SrRh4As3 (P4/mmm, tetragonal) was studied in r2SCAN, where its volume equals 18.1 Å³/atom.
FeInIrO6 (P-31c, trigonal) was studied in r²SCAN+U, where its volume equals 11.2 Å³/atom.
Within r2SCAN, CaCu8Sb4 (I4/m, tetragonal) is found to have a volume of 18.0 Å³/atom.
Within r2SCAN, Li4TiTcO6 (C2, monoclinic) is found to have a volume of 9.0 Å³/atom.
ZrPTe (P4/nmm, tetragonal) was studied in r²SCAN+rVV10, where its volume equals 22.8 Å³/atom.
Within r²SCAN+rVV10, Cs2BeGeSe4 (Fddd, orthorhombic) is found to have a volume of 31.9 Å³/atom.
Ra2PoO5 (C2/c) was studied in r2SCAN, where its volume equals 18.1 Å³/atom.
Within r2SCAN, Y3Au4Al2 (C2/m, monoclinic) is found to have a volume of 21.2 Å³/atom.
Within r²SCAN+U, NaPuWO4(SeO4) (I-4, tetragonal) is found to have a volume of 13.2 Å³/atom.
Within r2SCAN, Ba2CmRuO6 (Fm-3m) is found to have a volume of 15.1 Å³/atom.
Ba2HfVS6 (Fm-3m, cubic) was studied in r2SCAN, where its volume equals 23.1 Å³/atom.
Within r²SCAN+rVV10, palladium ditelluride (Cmce, orthorhombic) is found to have a volume of 25.7 Å³/atom. In experiments on PdTe2 (P-3m1), the volume is 23.90 Å³/atom (113 K, diffraction).
Y8PtGe3Te4 (R-3m) was studied in r²SCAN+rVV10, where its volume equals 27.2 Å³/atom.
Within r2SCAN, SrPd2Al3 (P6/mmm, hexagonal) is found to have a volume of 18.8 Å³/atom.
Within r2SCAN, BaGa2Sn3 (P6/mmm, hexagonal) is found to have a volume of 28.3 Å³/atom.
Within r2SCAN, K2Ni3Se4 (Fddd, orthorhombic) is found to have a volume of 23.4 Å³/atom.
Within r²SCAN+U, MgMnIrO6 (P-31c, trigonal) is found to have a volume of 9.8 Å³/atom.
Cu5Ag (Pmmm) was studied in r2SCAN, where its volume equals 12.5 Å³/atom.
MgGa2Bi (P4/mmm, tetragonal) was studied in r2SCAN, where its volume equals 22.7 Å³/atom.
Within r2SCAN, Y2ZrIr2 (Immm, orthorhombic) is found to have a volume of 22.2 Å³/atom.
Y3ScSe6 (R-3) was studied in r²SCAN+rVV10, where its volume equals 27.6 Å³/atom.
BaSrCaAg (P4mm) was studied in r2SCAN, where its volume equals 41.3 Å³/atom.
Within r2SCAN, Ti2Ru3Al (P4/mmm, tetragonal) is found to have a volume of 14.0 Å³/atom.
V2WRu9 (R3m, rhombohedral) was studied in r2SCAN, where its volume equals 13.7 Å³/atom.